| Formula | System | Functional | Calculated minimum vertical band gap [eV] | measured |
|---|---|---|---|---|
| MoWSe4 | ultrathin sheet | GGA-PBEsol | 1.547 | - |
| β-cuprous mercuric iodide | uniaxial strain ∥ [110]: -1.2% | HSE | 1.647 | Cu2HgI4 (I-42m): band gap = 1.96 eV (film, optical measurement) |